Simulation summary

compound	symmetry	case	theory	V/N [Å3/atom]	experimental value
PtCoTi₂Zr₂	C2/m	(100)-plane biaxial strain: -2%	PET-OMat-S (machine-learned potential)	16.8	-
ReTaSi	Ima2	(100)-plane biaxial strain: +1.5%	DFT (PBEsol)	14.9	-
ilmenite-type MnNiO3	R-3	+1.6% biaxial strain in the (0001) plane	PET-OMat-S (machine-learned potential)	10.1	-
In₃NAs₂	P3m1	-	r2SCAN meta-GGA	23.9	-
Fe₇CuC₂	P4/mmm	-	DFT-LDA	9.9	-
TiCa₂GeN₄	I-4	ε_[100] = -1%, uniaxial	PET-OMAD-S+D3(BJ) (machine-learned potential)	12.8	-
BiCu₄LiO₄	C2	(001)-plane biaxial strain: -1.5%	MACE-MPA-0 (machine-learned potential)	14.0	-
chalcopyrite CuGaSe2	I-42d	+1.5% biaxial strain in the (001) plane	PET-OMat-S (machine-learned potential)	22.9	unstrained CuGaSe2 (I-42d): volume 21.76 Å³/atom (293 K, diffraction)
iridium monosilicide	P2₁3	ε_[001] = -0.5%, uniaxial	DFT (PBEsol)	13.2	unstrained IrSi (Pnma): volume 13.99 Å³/atom (diffraction)
CrSi2-type tantalum digermanide	-	(10-10)-plane biaxial strain: -1.5%	DFT (PBE)	16.0	unstrained TaGe2 (P6222): volume 15.79 Å³/atom (diffraction)
ordered In₀.₅Ga₀.₅AlO₃	Cm	(010)-plane biaxial strain: +0.75%	DFT (PBEsol)	11.0	-
C	R-3m	+1.2% biaxial strain in the (0001) plane	vdW-DF2	9.3	unstrained C (Fd-3m): volume 5.67 Å³/atom (303 K, diffraction)
tin monoxide	Pmn2₁	-	PBE+D3(BJ)	18.7	SnO (P4/nmm): volume 17.48 Å³/atom (diffraction)
Cr₂Y₃Si₃	Cmcm	-	DFT (PBE)	19.6	-
Cd₃SeTe₂	Imm2	-	r2SCAN meta-GGA	33.0	-
Au₃TlNI	P3m1	-	PET-OMAD-S (machine-learned potential)	26.4	-